Computed values

At the DFT (PBEsol) level, LaNi4Cu [F-43m] shows a computed band gap of 0.00 eV. In the lab, LaNi4Cu (Haucke compound, P6/mmm) shows a band gap of 0 eV (a metal, no gap).
According to MACE-MPA-0 (machine-learned potential), Ag3NiAl4 [P4/mmm] has an average volume per atom of 15.4 A^3/atom.
According to DFT (r2SCAN), Mg2SeTe [R-3m] (+1% uniaxial strain along [1-100]) has a computed band gap of 1.00 eV.
According to DFT (PBEsol), Ti2CoIr2CuGa2 [P-4m2] has a transverse acoustic velocity vT in polycrystalline form of 2.276 km s⁻¹ and a θD from elastic constants of 320.8 K.
At the DFT (PBEsol) level, CaLaRh2 [Fm-3m] shows an average volume per atom of 20.4 A^3/atom.
At the SevenNet-0 (machine-learned potential) level, In4Al3NP6 [R3m] (same cell size and shape as Ga4Al3NP6) shows a lowest optical-branch frequency at the BZ center (negative for an imaginary mode) of 13.41 cm^-1.
According to vdW-DF-C09, IrAsO4 [I41md] has a total magnetic moment per atom of 0.03 μB/atom.
At the optB88-vdW level, W2TiMoTe8 [P-6m2] ([11-20] axis strained uniaxially by +1.5%) shows a computed band gap of 0.00 eV.
At the MACE-MPA-0 (machine-learned potential) level, ordered Ga0.25Al0.75 [Cmmm] shows an average volume per atom of 16.8 A^3/atom.
According to DFT (PBEsol), chalcopyrite BeGeN2 has a harmonic average of the effective mass of holes over crystal directions of 0.544 mₑ, a Hill-averaged shear modulus GH of 145.8 GPa, an isotropic Young's modulus in the Voigt–Reuss–Hill (VRH) scheme of 352.7 GPa, a C11 of 318.9 GPa and a C12 of 140.7 GPa.
According to DFT (PBEsol), HfPd3Zn2 [P4/mmm] (remark: without LO-TO splitting) has a highest optical phonon frequency at Γ of 197 cm^-1.
At the DFT (r2SCAN) level, LaIrSi3 [I4mm] shows a ΔHf of -0.90 eV atom⁻¹.
At the optPBE-vdW level, La2PdCuGe2 [P-6m2] (under an applied pressure of 1.5 GPa) shows a DOS within ~0.2 eV of EF of 0.673 states/eV per atom.
According to PET-OMAD-S (machine-learned potential), Cd4ZnSTe4 [R3m] has a ΔHf of -0.40 eV atom⁻¹.
At the hybrid DFT (HSE06) level, Sr2Zn3Ge [R-3m] shows a DOS within ~0.2 eV of EF of 0.474 states/eV per atom.
According to DFT (PBEsol), Pt5InAs [P4/mmm] has a DOS within ~0.2 eV of EF of 0.171 states/eV per atom.
At the DFT (LDA) level, L12 PtCu3 (under an applied pressure of 3 GPa) shows a DOS within ~0.2 eV of EF of 0.472 states/eV per atom.
At the DFT (LDA) level, D022 titanium trialuminide [I4/mmm] shows a lowest optical-branch frequency at the BZ center (negative for an imaginary mode) of 202.8 cm^-1.
According to r²SCAN+D3(BJ), ordered GaTe0.5S0.5 [R3m] (under an applied pressure of 1 GPa) has a volume change of -3.167 %.
According to DFT (r2SCAN), LiO [P42/mnm] has a computed min. direct gap of 4.246 eV. Experiment gives LiO (P63/mmc) an optical gap of 3.0 eV (powder, 295 K, UV/Vis diffuse reflectance).
At the hybrid DFT (HSE06) level, Ti2TaRh [P4/mmm] shows a DOS within ~0.2 eV of EF of 0.553 states/eV per atom, an average band velocity magnitude at EF of 5.028 10⁵ m/s, a Hill-averaged shear modulus GH of 86.90 GPa, an isotropic Young's modulus in the Voigt–Reuss–Hill (VRH) scheme of 225.8 GPa, a C11 of 308.8 GPa and a C12 of 135.7 GPa.
According to hybrid DFT (HSE06), Zr2AgCd [P4/mmm] (same cell size and shape as Zr2AgZn) (remark: without LO-TO splitting) has a highest optical phonon frequency at Γ of 180 cm^-1.
At the DFT (PBEsol) level, Ba3Ti2S7 [I4/mmm] shows a lowest optical-branch frequency at the BZ center (negative for an imaginary mode) of 16.54 cm^-1.
At the hybrid DFT (HSE06) level, boron orthophosphate [F-43m] shows a computed min. direct gap of 7.765 eV.